First-principles data

Calculations on TiW2NbSi4 (space group Pmm2) (under uniaxial strain of +2.4% in the [100] direction) with PBE yield a longest Si bond length in the first coordination shell of 3.089 Å and a mean transverse strain ε_trans of -0.744 %.
Calculations on Lu (space group P63/mmc) with PBEsol yield a mass per unit volume of 10.56 g/cc, an average distance from each atom to its closest neighbor of 3.332 Å, an a-axis lattice constant of 3.447 Å, a cell parameter along the c axis of 5.345 Å and a ⟨d⟩ from the Lu site to its 12 NNs of 3.390 Å. Measurements on it find a density of 9.84 g/cm³ (hexagonal, 298 K) and a = 3.516, c = 5.57 Å (hcp).
With CHGNet 0.3.0 (machine-learned potential), we obtain for Ga6AlSb7 (space group Imm2) (under 1.5 GPa pressure) an atomic volume of 28.6 Å3/atom.
With PBEsol, we obtain for SnGe2O6 (space group C2) (biaxial ε_∥ = -2%, (010) plane) (remark: doubtful) an average distance from each atom to its closest neighbor of 1.787 Å and a shortest O nearest-neighbour distance of 1.759 Å.
With PBE, we obtain for SnSi5C6 (space group P3m1) (biaxial ε_∥ = -1.2%, (0001) plane) a m_e* of 0.49 m_0.
With MS2, we obtain for a freestanding sheet of gallium(II) sulfide (GaS) (remark: without LO-TO splitting) a highest Γ-point phonon frequency of 373 cm⁻¹.
With PBE, we obtain for B20 cobalt monosilicide (biaxial ε_∥ = +0.5%, (111) plane) an a-axis lattice constant of 4.439 Å, a mass per unit volume of 6.610 g/cc, an average distance from each atom to its closest neighbor of 2.320 Å, a shortest Si nearest-neighbour distance of 2.309 Å, a longest Si bond length in the first coordination shell of 2.757 Å and a strain along the (111) plane normal of -0.356 %. In the lab, unstrained CoSi (P213) shows a density of 6.56 g/cm³ (300 K). In the lab, unstrained CoSi (cubic B20, P213) shows a = 4.442 Å (300 K, powder x-ray diffraction).
With LDA, we obtain for Ti2Ni2GeSi (space group P21/m) (biaxial ε_∥ = -0.5%, (010) plane) an E(ε) − E(0) of 0.663 meV per atom and a mean in-plane stress (negative in compression) of -1.560 GPa.
With PBEsol, we obtain for TaTiRu2 (space group P4/mmm) (biaxial ε_∥ = +3%, (100) plane) a near-Fermi-level density of states (DOS, window half-width ≈ 0.2 eV) of 0.846 states/eV per atom, an E(ε) − E(0) of 31.07 meV per atom and a mean in-plane stress (negative in compression) of 11.40 GPa.
Calculations on HfZr4CN4 (space group R3m) with vdW-DF2 yield a near-Fermi-level density of states (DOS, window half-width ≈ 0.2 eV) of 0.321 states/eV per atom.
With PBEsol, we obtain for K5AuAs2 (space group P63/mmc) (under biaxial strain of +1.6% in the (10-10) plane, other dimensions fixed) (remark: doubtful: the gap is so narrow that the bands may be inverted) a harmonic mean of the directional hole effective masses of 2.301 m_0.
Calculations on Fe2PtNi (space group Pmm2) with PBEsol yield a total magnetic moment per atom of 1.58 Bohr magnetons per atom.
With PBEsol, we obtain for LN-type zinc metastannate an a-axis lattice constant of 5.283 Å, a cell parameter along the c axis of 14.01 Å, a mass per unit volume of 6.829 g/cc and an average distance from each atom to its closest neighbor of 2.006 Å. In the lab, it shows a = 5.262, c = 14.003 Å (powder).
Calculations on Sn3Ge5Se7Te (space group Pm) (sheared by +3.6% between the [100] and [010] axes) with HSE06@PBE (remark: doubtful: the k-points may have missed a band edge, or a crossing of bands) yield a computed energy gap of 0.99 eV.
With PET-OMat-S (machine-learned potential), we obtain for calcite-type aluminum orthoborate (biaxial ε_∥ = -3%, (0001) plane) an E(ε) − E(0) of 26.70 meV per atom and a mean in-plane stress (negative in compression) of -18.93 GPa.
Calculations on ZrSi2O6 (space group C222) (under 3 GPa pressure) with LAK (remark: doubtful) yield a harmonic mean of the directional hole effective masses of 1.824 m_0.